Crystal & Symmetry & System & Theory & Remark & Result & observed \\
\hline
AgKO$_{2}$ & Pmmm & -3% biaxial strain parallel to (001) & SCAN & - & E(ε) − E(0) 13.36 meV/atom; direction-averaged in-plane stress σ$_{ip}$ (positive for tension) -4.591 GPa & - \\
C2H4Se2 & Pna21 & - & PBEsol+D3(BJ) & - & electron band mass 2.04 mₑ & - \\
Pt$_{3}$Ta & Pm$\bar{3}$m & - & mBEEF & - & formation energy -0.61 eV/atom & - \\
GaPt$_{6}$Mg & P4/mmm & - & MACE-MPA-0 (machine-learned potential) & - & elastic stiffness constant C$_{44}$ 91.38 GPa; Poisson's ratio (Hill) 0.346; speed of sound (longitudinal, polycrystalline) 4.022 km s⁻¹; shear sound speed (polycrystalline) 1.953 km s⁻¹; θ$_{D}$ from the mean sound velocity 262.6 K & - \\
ordered Hf$_{0.5}$Zr$_{0.5}$In$_{3}$ & I4mm & - & PET-MAD-S 1.6 (machine-learned potential) & - & relative energy vs. P4/nmm ordering -0.149 meV/atom & - \\
CaIrO$_{3}$ (calcium iridate) & P6$_{3}$22 & - & MACE-MPA-0 (machine-learned potential) & - & cell volume per atom 13.5 Å³ per atom & CaIrO3 (Cmcm): volume = 11.34 Å³/atom (diffraction) \\
BiSn$_{4}$Ga$_{2}$As & P1 & - & PET-OMat-S (machine-learned potential) & - & Hill shear modulus 18.36 GPa; E$_{Hill}$ 47.31 GPa; maximum phonon frequency at Γ (simulation cell) 210.7 1/cm; relative energy vs. I$\bar{4}$ ordering 4.454 meV/atom; Poisson's ratio (Hill) 0.288; speed of sound (longitudinal, polycrystalline) 3.295 km s⁻¹ & - \\
CuPt$_{3}$Si$_{6}$ & R$\bar{3}$m & - & PBEsol & - & cell volume per atom 15.6 Å³ per atom & - \\
AgAuTi$_{2}$ & I4/mmm & - & AM05 & doubtful: it includes the strain energy of another functional's geometry & energy relative to the Pmma phase 108.6 meV/atom & - \\
Al$_{7}$InAs$_{7}$P & Cm & external pressure of 8 GPa & r2SCANh & - & computed E$_{g}$ 1.97 eV & - \\
AlZr$_{3}$C & Pm$\bar{3}$m & - & HSE06 & doubtful: it includes the strain energy of another functional's geometry & formation energy -0.64 eV/atom & - \\
Ag$_{2}$ZnSnS$_{4}$ (silver zinc tin sulfide) & Ama2 & - & r2SCAN & - & cell volume per atom 23.0 Å³ per atom & - \\
Y$_{2}$Si$_{2}$O$_{7}$ (yttrium disilicate) & P2$_{1}$/m & +0.5% biaxial strain parallel to (010) & HSE06 & - & computed E$_{g}$ 7.04 eV & - \\
Ga$_{4}$Ti$_{2}$Er & I4/mmm & - & PBEsol & doubtful: the run may have ended in a false, metastable or unconverged electronic or spin state & DOS near E$_{F}$ (about ±0.2 eV) 3.149 states/eV per atom; electron spin polarization in an energy window around E$_{F}$ -73.52 %; highest spin magnetic moment among all atomic sites 2.481 μB & - \\
SrKSiO$_{3}$F & P$\bar{6}$m2 & constrained to the KSrCO$_{3}$F lattice & PBEsol & - & computed E$_{g}$ 2.85 eV & - \\
FeBr$_{4}$ & I$\bar{4}$2m & - & r2SCAN+D3(BJ) & - & bulk modulus 12 GPa & - \\